Q: What does PBEsol give for Mg2GeSiN4 (space group Pc, No. 7) (+3.6% axial strain along [100] at fixed cross-section) (remark: doubtful)?
A: The energy relative to the unstrained structure is 13.08 meV/atom.

Q: What does PBE give for bismuth nickelate (BiNiO3) (space group R3c, No. 161) (+4.5% biaxial (11-20) strain at constant perpendicular cell length)?
A: The largest local spin magnetic moment μ_spin is 0.677 μB, the energy relative to the unstrained structure is 32.42 meV/atom and the average in-plane stress (tensile positive) is 9.084 GPa.
Measurements on unstrained BiNiO3 (P-1) find an ordered moment of 1.76 μB (for Ni, 5 K, neutron powder diffraction).

Task: estimate the PBEsol result for ScTiCu2 (space group Pm, No. 6) (keeping the ScZrCu2 lattice).
Answer: mean distance to the closest neighbouring atom 2.599 angstrom and ⟨d_NN⟩ (Ti site, 7-fold coordination) 2.722 angstrom

Q: What does LDA give for Ge2Y2Te5 (space group P-3m1) (+0.75% biaxial strain in the (0001) plane)?
A: The atomic volume is 29.7 Å³ per atom.

Task: estimate the vdW-DF-cx result for FeNiI4 (space group C2/m, No. 12).
Answer: calculated bandgap energy 0.00 eV

Q: What does PBE give for NiAs-type MnSe (space group P63/mmc) (+3% biaxial strain in the (0001) plane)?
A: The atomic volume is 19.8 Å³ per atom.
When unstrained MnSe (P63mc) is measured, the volume is 24.70 Å³/atom (diffraction).

Q: What does PBE give for Pt2ZnSe3 (space group P-3m1) (remark: doubtful: it includes the strain energy of another functional's geometry)?
A: The formation energy is -0.23 eV atom⁻¹.

Task: estimate the LDA result for Ba3Al3SiGe2 (space group R32, No. 155) (ε_biax = +4.5% in the (0001) plane).
Answer: near-Fermi-level density of states (DOS, window half-width ≈ 0.2 eV) 0.633 states/eV per atom

Task: estimate the MACE-MPA-0 (machine-learned potential) result for Sc2In3AlN6 (space group Cm, No. 8) (ε_biax = -3.6% in the (001) plane).
Answer: energy relative to the unstrained structure 18.50 meV/atom and average in-plane stress (tensile positive) -3.293 GPa

Q: What does LDA give for ordered WS0.75Se1.25 (space group Pm, No. 6)?
A: The orientationally averaged effective hole mass (harmonic average) is 0.777 m_e.

Q: What does PET-OMat-S (machine-learned potential) give for ordered W0.5Mo0.5 (space group Cmmm, No. 65) (-1.6% uniaxial strain parallel to [001])?
A: The energy relative to the unstrained structure is 4.295 meV/atom and the uniaxial normal stress (compression negative) is -5.348 GPa.

Task: estimate the LDA result for ZnCdSi2O6 (space group R3) (at 10 GPa).
Answer: atomic volume 9.0 Å³ per atom

Q: What does GLLB-SC give for ordered Sb2Se1.5Te1.5 (space group Pm, No. 6) (-2% uniaxial strain parallel to [100])?
A: The average electron effective mass is 0.33 m_e.

Task: estimate the AM05 result for SrLa2TiO6 (space group R32, No. 155).
Answer: average electron effective mass 1.04 m_e

Task: estimate the PBEsol result for ordered Ta0.25Nb0.75P (space group C2/m, No. 12).
Answer: theoretical density 7.612 g/cc, mean distance to the closest neighbouring atom 2.457 angstrom, cell length a 11.77 angstrom, b 3.532 angstrom, c-axis length 6.199 angstrom and conventional-cell β 98.88 degrees

Task: estimate the LAK result for Au2GeCO (space group Amm2, No. 38) (remark: doubtful: it includes the strain energy of another functional's geometry).
Answer: formation energy 0.51 eV atom⁻¹

Task: estimate the SevenNet-l3i5+D3(BJ) (machine-learned potential) result for LiBiSCl2 (space group Cmcm, No. 63).
Answer: atomic volume 21.3 Å³ per atom

Task: estimate the PBE+D3(BJ) result for a sheet of BiSb3Se2Te4 (-0.5% biaxial strain in its plane).
Answer: E_vac − E_CBM 4.28 eV

Task: estimate the HSE06@PBE result for ordered Ge0.5Si0.5O2 (space group Cmmm, No. 65) (+2% axial strain along [100] at fixed cross-section).
Answer: calculated bandgap energy 4.83 eV

Task: estimate the r2SCAN+rVV10 result for chromium tribromide (CrBr3) (space group R-3, No. 148).
Answer: minimum optical phonon frequency ω_min at the Γ point (imaginary modes negative) 74.36 cm-1

Q: What does PBE give for Sc2Co3Si (space group P63/mmc, No. 194)?
A: The largest local spin magnetic moment μ_spin is 0.000 μB.

Task: estimate the LDA result for zirconium carbosulfide MAX phase (space group P63/mmc, No. 194).
Answer: near-Fermi-level density of states (DOS, window half-width ≈ 0.2 eV) 0.203 states/eV per atom

Q: What does LDA give for dinickel germanide (Ni2Ge) (space group P63/mmc, No. 194)?
A: The atomic volume is 11.0 Å³ per atom.

Q: What does PBE give for zinc-blende magnesium selenide (space group F-43m, No. 216)?
A: The atomic volume is 27.0 Å³ per atom.